crystal & symmetry & system & theory & remark & result & observed \\
\hline
B$_{2}$Pt$_{3}$Sr & P6/mmm & - & DFT (r2SCAN) & - & V/N 14.5 Å3/atom & - \\
Cl$_{2}$I$_{2}$Tc & P2/c & transition: Néel & r²SCAN+rVV10 fit to orders & - & Curie-Weiss temperature from energy mapping -208 K & - \\
Au$_{3}$CsNa$_{2}$Sb$_{2}$ & R-3m & - & hybrid DFT (HSE06) & - & magnetization M 0.00 Bohr magnetons per atom & - \\
BaF$_{4}$Pb & P4/mmm & - & DFT (r2SCAN) & - & calculated density 6.29 g cm⁻³; energy above the convex hull of competing phases 7 meV atom⁻¹; cohesive energy 4.76 eV atom⁻¹ & - \\
CsF$_{4}$Fe & P4/mmm & - & r²SCAN+U & - & V/N 16.9 Å3/atom & - \\
MgO$_{6}$Pr$_{2}$Pt & P2$_{1}$/c & - & DFT (r2SCAN) & - & ΔE$_{f}$ -2.69 eV atom⁻¹ & - \\
NiPtAl4 & P4/mmm & - & DFT (r2SCAN) & - & ΔE$_{f}$ -0.70 eV atom⁻¹ & - \\
SrNb3O6 & R32 & - & DFT (PBEsol) & - & magnetization M 0.00 Bohr magnetons per atom & - \\
Mn$_{2}$O$_{9}$Pb$_{5}$ & Cm & - & r²SCAN+U & the magnetic order is undecided & maximum local moment m$_{max}$ 2.57 Bohr magnetons; magnetic polarization J 0.00 T; ferromagnetic stabilization energy relative to the lowest competing magnetic order 0.0 meV per magnetic atom & - \\
EuNO$_{2}$W & P4/mmm & - & DFT (r2SCAN) & - & calculated density 10.20 g cm⁻³; energy above the convex hull of competing phases 67 meV atom⁻¹; cohesive energy 6.24 eV atom⁻¹; Fermi-level density of states 0.34 per eV per atom & - \\
Ti2VB6 & P6/mmm & - & DFT (r2SCAN) & - & calculated density 4.73 g cm⁻³; energy above the convex hull of competing phases 4 meV atom⁻¹; cohesive energy 6.68 eV atom⁻¹; Fermi-level density of states 0.29 per eV per atom & - \\
F$_{6}$LuSc & Fm-3m & - & hybrid DFT (HSE06) & - & calculated smallest valence-to-conduction band separation at the same k-point 9.43 eV; calculated density 3.86 g cm⁻³ & - \\
AcBiFe$_{2}$O$_{6}$ & Cm & - & r²SCAN+rVV10 & - & V/N 12.6 Å3/atom & - \\
Bi$_{2}$Ge$_{3}$Te$_{6}$ & R3m & - & r²SCAN+rVV10 & - & calculated density 6.98 g cm⁻³; energy above the convex hull of competing phases 47 meV atom⁻¹; cohesive energy 3.06 eV atom⁻¹ & density = 7.15 g/cm³ (directly measured density) \\
rock-salt AsIn & Fm-3m & - & DFT (PBE) & - & V/N 23.8 Å3/atom & AsIn (F-43m): volume = 27.79 Å³/atom (diffraction) \\
CdZr$_{2}$ & I4/mmm & - & DFT (r2SCAN) & - & calculated density 7.34 g cm⁻³; energy above the convex hull of competing phases -19 meV atom⁻¹; cohesive energy 4.28 eV atom⁻¹; Fermi-level density of states 0.87 per eV per atom & - \\